crystal & symmetry & case & theory & remark & result & observed \\
\hline
Co2Ni2GaHg3 & Fmmm & - & r2SCAN+rVV10 & doubtful: it includes the strain energy of another functional's geometry & energy of mixing from CoNiGa2 and CoNiHg2 in the P4/mmm structure 75.73 meV/atom & - \\
LaZrAs2 & R-3m & - & GGA-PBEsol & - & elastic constant C13 76.59 GPa; elastic constant C33 152.9 GPa; elastic constant C44 83.44 GPa; Drude plasma energy (mean over directions) 4.235 eV; Drude plasma energy (in the basal plane) 4.308 eV; Drude plasma energy (along c) 4.085 eV & - \\
ZrTiRu & I4mm & - & r2SCAN+SOC & - & volume 17.1 Å³ per atom & - \\
rock salt lead monotelluride & Fm-3m & +2.4% strain applied along the [111] axis & HSE06 & - & volume 34.9 Å³ per atom & unstrained PbTe (Fm-3m): volume 33.60 Å³/atom (diffraction) \\
Pb2HgZnS4 & P3m1 & - & AM05 & - & formation energy -0.35 eV per atom & - \\
SrTiPt2Ga & I-4m2 & -0.5% (001) biaxial strain & r2SCAN-L & - & density of states within about 0.2 eV of the Fermi level 1.008 states/eV per atom; energy relative to the unstrained cell 0.517 meV/atom; mean in-plane stress, positive in tension -0.543 GPa & - \\
YH2S2Cl & P21/m & - & AM05 & doubtful & hole mass (harmonic mean over directions) 0.882 m_e & - \\
ordered Cs0.75K0.25H & Cmmm & - & HSE06 & - & shear modulus (Hill average) 7.54 GPa; Young's modulus (Hill average) 18.22 GPa; highest zone-centre vibration of the computed cell 749.4 cm⁻¹; Poisson's ratio (Hill average) 0.208; longitudinal speed of sound in a polycrystal 2.604 km/s; transverse speed of sound in a polycrystal 1.581 km/s & - \\
BaSr3Ni4Si4 & I4mm & +0.75% (100) biaxial strain & PET-OMAD-S (machine-learned potential) & - & volume 24.4 Å³ per atom & - \\
VPO5 (oxovanadium(V) phosphate) & P4/nmm & - & HSE06+D3 & - & volume 11.8 Å³ per atom & VPO5 (Pnma): volume 11.87 Å³/atom (diffraction) \\
LuVN2 & P63/mmc & on the lattice of LuNbN2 & HSE06 & without LO-TO splitting & highest zone-center phonon 649 cm⁻¹ & - \\
GeSi2 & P-3m1 & at p = 1 GPa & r²SCAN & - & calculated smallest direct gap 1.564 eV & - \\
L12 Pt3Pb & Pm-3m & - & optB88-vdW & - & lowest optical phonon at the zone centre (negative if imaginary) 74.98 cm⁻¹ & - \\
Li2InCl3 & Immm & - & GGA-PBEsol & - & mean electronic relative permittivity 3.982; long-wavelength refractive index (mean over directions) 1.996 & - \\
MgCd2Se2Te & Imm2 & - & r²SCAN & - & volume 30.1 Å³ per atom & - \\
Ba2MgS2Br2 & I4/mmm & -2% (100) biaxial strain & PET-OMat-S (machine-learned potential) & - & energy relative to the unstrained cell 5.563 meV/atom; mean in-plane stress, positive in tension -1.543 GPa & - \\
Cr3N & P6_322 & -4.5% biaxial strain parallel to (0001), zero out-of-plane strain & PET-OMat-S (machine-learned potential) & - & lowest optical phonon at the zone centre (negative if imaginary) 151.9 cm⁻¹ & - \\
La2Ir2Cu & Immm & - & vdW-DF-cx & - & density of states within about 0.2 eV of the Fermi level 0.631 states/eV per atom & - \\
In4GaAl3As8 & I-4m2 & - & r²SCAN & without LO-TO splitting & highest zone-center phonon 346 cm⁻¹ & - \\
In2SiGeO7 & P2_1 & - & GGA-PBEsol & - & bulk modulus 135 GPa & - \\
Sr2CuGa3 & P-6m2 & - & r²SCAN & - & resistivity times mean free path, ρλ (along c) 42.64 10⁻¹⁶ Ω m² & - \\
NiPtH6 & R-3 & - & HSE06 & - & bulk modulus 36 GPa & - \\
In2Ga2Sb3As & P3m1 & - & LDA & - & density of states within about 0.2 eV of the Fermi level 0.078 states/eV per atom & - \\
Mn4Fe2GeSi & P-4m2 & at p = 8 GPa & r²SCAN & doubtful & magnetic moment 0.50 μB per atom & - \\
ZrGeO4 (zirconium orthogermanate) & I4_1/a & +1.5% (001) biaxial strain & DD-r2SCANH & - & calculated band gap 6.42 eV & - \\
Na2YAgBr6 & R3 & - & GGA-PBEsol & - & bulk modulus 12 GPa & - \\
Na2AlGaSe4 & I-42m & - & DD-RSH-CAM & - & calculated band gap 3.53 eV & - \\
TiAuCuZn & F-43m & - & HSEsol & - & calculated band gap 0.00 eV & - \\
CdGaAsS & R3m & - & GGA-PBEsol & - & calculated band gap 0.51 eV & - \\
SiTe2 (silicon ditelluride) & I-42d & +1.6% strain applied along the [001] axis & PET-OMat-S (machine-learned potential) & - & volume 35.9 Å³ per atom & - \\
AuCd2InSe4 & Cm & - & GGA-PBEsol & - & formation energy -0.39 eV per atom & - \\
NaLiTe & P4/nmm & - & LDA & - & elastic constant C13 18.13 GPa; elastic constant C33 45.88 GPa; elastic constant C44 15.42 GPa; Poisson's ratio (Hill average) 0.257; longitudinal speed of sound in a polycrystal 3.635 km/s; transverse speed of sound in a polycrystal 2.080 km/s & - \\